Simulation summary

crystal & symmetry & system & experiment & method & remark & result \\
\hline
rhombohedral V6Au4Al2C3 (0001) surface & R-3m & - & - & r2SCAN & - & surface energy γ 0.79 J m-2 \\
tetragonal Li2PbZnO4 & I-42m & - & - & r2SCAN+rVV10 & - & volumetric mass density 6.08 g/cc; energy above the convex hull of competing phases 40 meV atom⁻¹; atomization energy per atom 4.03 eV atom⁻¹ \\
Ta-doped WS2 (10^20.62 cm⁻³) grown at 1100 °C with an anion share of 0.65 & - & - & - & VASP (PBEsol) & in holes, at the solubility limit & log₁₀(doping limit/cm⁻³) 20.97 \\
Mg3Cu4In2 & R-3m & - & - & r2SCAN & - & average volume per atom 17.0 Å3/atom \\
orthorhombic GaAlS3 & Cmc2_1 & - & - & HSE06+D3 & - & calculated E_gap 3.40 eV \\
H in Rh at +1.5 GPa (c_Ti = 1000 ppm, T = 136 °C) & - & - & - & PBE & positive pressure is hydrostatic tension & migration energy 0.468 eV; trap-site binding energy 0.0320 eV \\
rhombohedral potassium lanthanum sulfide (KLaS2) & R-3m & - & - & r2SCAN & - & formation energy from the elements -2.21 eV atom⁻¹ \\
orthorhombic zirconium nitride fluoride (ZrNF) & Pnma & - & - & r2SCAN+D4 & - & formation energy from the elements -2.85 eV atom⁻¹ \\
rock-salt strontium polonide & - & - & - & r2SCAN+rVV10 & - & magnetic moment 0.00 μ_B/atom \\
xenotime-type scandium arsenate & - & - & - & r2SCAN & - & volumetric mass density 4.41 g/cc; energy above the convex hull of competing phases -117 meV atom⁻¹; atomization energy per atom 5.51 eV atom⁻¹ \\
SnSe, doped with 10^17.5 cm⁻³ Na, grown at 520 °C with anion share 1 & - & - & - & HSE (33% exact exchange) defect energies in mass action & - & log10 of the hole concentration in cm⁻³ 19.13; log10 of the compensating charge density in cm⁻³ 14.37; dopant chemical potential relative to saturation -0.419 eV \\
IrPtGe & Pnma & (001) surface & - & r2SCAN & - & work function 4.88 eV \\
Nb-doped WSe2 (10^20.3 cm⁻³) grown at 950 °C with an anion share of 0.7 & - & - & - & HSE06 defect energies in mass action & an upper limit & log10 of the compensating charge density in cm⁻³ 12 \\
HfO2: monoclinic HfO2 with 1 C and 2 F added, structure 135f3d & - & - & - & our DFT code (PBEsol) & - & energy relative to the starting structure 0.54 eV \\
SnGeO2 & Pc & - & - & vdW-DF3-opt2 & - & average volume per atom 17.8 Å3/atom \\
CsCl-type LaAg & Pm-3m & - & volume 26.58 Å³/atom (diffraction) & r2SCAN & - & average volume per atom 27.8 Å3/atom \\
MgAlSi & Pnma & (001) surface & - & PET-MAD, on a structure that it relaxed and DFT didn't & - & MLIP adsorption energy E_ads of Cl at the MLIP-relaxed geometry -1.82 eV \\
α-bismuth triborate & C2 & - & band gap 4.55 eV (single crystal) & HSE06 & - & calculated E_gap 5.29 eV \\
trigonal La2GeCl2 & P-3m1 & - & - & r2SCAN+rVV10 & - & average volume per atom 28.8 Å3/atom \\
Si: silicon with 1 Ni, 1 P and 2 H added, and 2 Si removed, structure b0587f & - & - & - & our DFT code (PBEsol) & - & energy relative to the starting structure 0.91 eV \\
monoclinic ordered Mg0.8Cd0.2O & C2/m & - & - & r2SCAN & - & average volume per atom 10.1 Å3/atom \\
Rb4TiO4 & P-421c & - & - & r2SCAN & - & volumetric mass density 3.94 g/cc; energy above the convex hull of competing phases 36 meV atom⁻¹; atomization energy per atom 4.30 eV atom⁻¹ \\
CaUO4 & R-3m & no spin & CaUO4 (R-3m): formation enthalpy -2002 kJ/mol & r2SCAN & - & formation energy from the elements -3.48 eV atom⁻¹ \\
LuPaO4 & P4/mmm & - & - & r2SCAN, of the electrons alone & - & index of refraction 2.253; Δn 0.110 \\